DFT results

Task: estimate the r2SCAN result for tetragonal Bi1 Br1 O2 Pb1 (I4mm).
Answer: volume 20.7 A^3/atom

Task: estimate the PBEsol result for trigonal Al1 B7 N8 (P3m1).
Answer: volume 6.4 A^3/atom

Q: What does PBEsol give for monoclinic Hg2 Pb4 Se3 Te3 (Cm)?
A: The volume is 28.8 A^3/atom.

As measured, CdGeP2 (I-42d) has a volume of 22.15 Å³/atom (diffraction).
Q: What does SOGGA give for chalcopyrite CdGeP2 (I-42d)?
A: The volume is 21.9 A^3/atom.

Task: estimate the r2SCAN result for tetragonal Ge2 Nb1 V2 W1 (P4mm).
Answer: volume 14.9 A^3/atom

Q: What does PET-OMat-S (machine-learned potential) give for trigonal Pb6 S1 Se4 Te1 (P3m1)?
A: The volume is 30.4 A^3/atom.

Task: estimate the r2SCAN+rVV10 result for Zr2NiSi2 (Immm).
Answer: volume 15.8 A^3/atom

Q: What does PET-MAD-S 1.6 (machine-learned potential) give for Ba3Ga2O6 (I4/mmm)?
A: The volume is 15.5 A^3/atom.